- In4P3Bi (Amm2), on the lattice of In4As3Bi: PET-MAD-S 1.6 (machine-learned potential) lowest optical phonon at the zone centre (negative if imaginary) 37.94 cm⁻¹
- Cs4AuCuAs2 (C2/m): DFT-PBEsol (remark: without LO-TO splitting) highest zone-center phonon 267 cm⁻¹
- Zn2CdHgS3Se (Amm2), +2.25% biaxial strain in the (100) plane: DFT-PBEsol calculated smallest direct gap 0.301 eV
- Cd3HgTe4 (Pm): GW (G0W0@PBEsol) calculated smallest direct gap 0.739 eV; vs experiment: Cd0.75Hg0.25Te (alloy, F-43m): optical gap 1.03 eV (film, electrodeposited, annealed at 300 C, optical absorption)
- YNaS2 (P2/m): DFT-HSE06 calculated band gap 3.37 eV; vs experiment: YNaS2 (R-3m): band gap 4.01 eV (doped, band edge in photoluminescence excitation)
- AuBiOSe (P4/nmm): MACE-MPA-0+D3(BJ) (machine-learned potential) (remark: without LO-TO splitting) highest zone-center phonon 388 cm⁻¹
- K2NiF4-type dicalcium silicate, +2.4% uniaxial strain along [110]: PBEsol+D3(BJ) mean electronic relative permittivity 3.797, long-wavelength refractive index (mean over directions) 1.949; vs experiment: unstrained Ca2SiO4 (β (larnite), P21/c): refractive index 1.715 (at 589 nm)
- ZnCd2Te3 (P3m1): DFT-r2SCAN calculated band gap 1.16 eV
- Zr3VC2N2 (P-6m2): DFT-PBEsol lowest optical phonon at the zone centre (negative if imaginary) 132.6 cm⁻¹
- 2H-germanium, +1.5% shear strain between [0001] and [11-20]: Tersoff (force field) lowest optical phonon at the zone centre (negative if imaginary) 110.5 cm⁻¹
- TeSe2 (C2/m): optB88-vdW volume 28.7 Å³ per atom
- ZrAg4 (I4/m): HISS density of states within about 0.4 eV of the Fermi level 0.331 states/eV per atom
- In3AlP2Sb2 (P3m1): HISS transverse speed of sound in a polycrystal 2.531 km/s, elastic Debye temperature 275.8 K
- CsKNa3H5 (Cm): DFT-r2SCAN (remark: doubtful: the cell and its end members may not have kept one structure) energy of mixing from CsK4H5 and CsNa4H5 in the C2/m structure 18.98 meV/atom
- Hf3ZrN4 (P4/mmm): DFT-HSE06 density of states within about 0.2 eV of the Fermi level 0.262 states/eV per atom, shear modulus (Hill average) 162.0 GPa, Young's modulus (Hill average) 408.1 GPa, elastic constant C11 477.6 GPa, elastic constant C12 249.3 GPa, elastic constant C13 126.7 GPa
- rubidium hydrosulfide (P21/m): DFT-r2SCAN shortest distance from S to its first shell of neighbours 1.345 Å, longest distance from S to its first shell of neighbours 1.345 Å